Within r2SCAN+rVV10, PtRb₂ (P6₃/mmc) is found to have a volume per atom of 32.2 Å^3/atom.
NiAs-type TiS (compare: structure) was studied in GGA-PBE, where its equilibrium volume V0 (GGA-PBE) equals 14.86 Å^3/atom and its formation energy ΔEf at the Perdew–Burke–Ernzerhof level equals -1.442 eV atom⁻¹. Experiment gives it a volume of 15.18 Å³/atom (diffraction) and a formation enthalpy of -65 kcal/mol, or -1.41 eV/atom (298 K).
Within r2SCAN meta-GGA, Zr3NbGa2 (P-3m1) is found to have a line resistivity at 8 nm linewidth and 300 K (square cross-section, r2SCAN) of 56.6 μΩ-cm.
Within r2SCAN+rVV10, CdSbSe2I (C2/m) is found to have a volume per atom of 28.7 Å^3/atom.
Sr₆Li₁₇Si₆ (Fm3̄m) was studied in r2SCAN meta-GGA (remark: the magnetic order is undecided), where its maximum magnetic moment on an individual atom equals 0.08 μB, its spontaneous magnetization equals 0.01 T and its magnitude of the spin polarization at the Fermi level equals 0.0 %.
Within r2SCAN meta-GGA, HgMgLi₂ (F4̄3m) is found to have a minimum ħω_p over polarizations of 7.12 eV, a flat-surface solar absorptance of 22 %, a plasmonic quality factor −ε1/ε2 at 250 nm of 1.36, a reflectance at 250 nm of 61 %, a visible light transmission (VLT) at 10 nm film thickness of 69 % and a polarization-dependent reflectance difference (250 nm) of 0 points.
Sr2HfZrO6 (P21/c) was studied in r2SCAN, of the electrons alone, at long wavelengths, where its birefringence equals 0.010.
Within r2SCAN+rVV10, BaPb2Cl6 (P-62m) is found to have an enthalpy of formation of -1.95 eV atom⁻¹.
ZrSb (P63/mmc) was studied in r2SCAN meta-GGA, where its mass per unit volume equals 6.92 g/cm^3, its E_hull (compound itself excluded from the hull) equals 17 meV/atom, its cohesive energy equals 4.91 eV atom⁻¹ and its density of states at the Fermi energy equals 0.65 per eV per atom.
PtNaP (P2₁3) was studied in r2SCAN meta-GGA, where its magnetic moment equals 0.00 μB/atom.
Within r2SCAN meta-GGA, Cu₃KS₃ (P6̄2m) is found to have a mass per unit volume of 2.78 g/cm^3, an E_hull (compound itself excluded from the hull) of 124 meV/atom, a cohesive energy of 3.52 eV atom⁻¹ and a density of states at the Fermi energy of 0.50 per eV per atom.
Within r2SCAN+rVV10, AlNaSiO₄ (Pna2₁) is found to have a mass per unit volume of 2.62 g/cm^3, an E_hull (compound itself excluded from the hull) of -5 meV/atom and a cohesive energy of 6.01 eV atom⁻¹. Experiment gives AlNaSiO4 (nepheline, P63) a density of 2.623 g/cm³ (293 K).
Within HSE06 hybrid DFT, Al₂MgS₄ (Fd3̄m) is found to have a calculated band gap of 3.50 eV. As measured, Al2MgS4 (Pnma) has an optical gap of 4.33 eV (at 13 K, by optical absorption, on a single crystal).
Ca2ZnN2 (I4/mmm) was studied in G0W0 from r2SCAN (with r2SCAN's spin-orbit coupling added), where its calculated direct QP gap (G₀W₀+SOC) equals 2.28 eV and its calculated G0W0+SOC direct–fundamental gap difference equals 0.41 eV.
Na₂SO₄ (Cmcm) was studied in r2SCAN meta-GGA, where its optical dielectric constant equals 2.22, its wavenumber of the softest optical phonon equals 28 cm^-1 and its highest zone-centre vibrational frequency including the LO shift equals 1224 cm^-1.
ThGeTe4 (Cmc21) was studied in derived from a calculation of effective masses (r2SCAN on HSE06+D3's structure, without spin-orbit coupling), where its r²SCAN mean in-plane hole mass equals 1.22 m₀.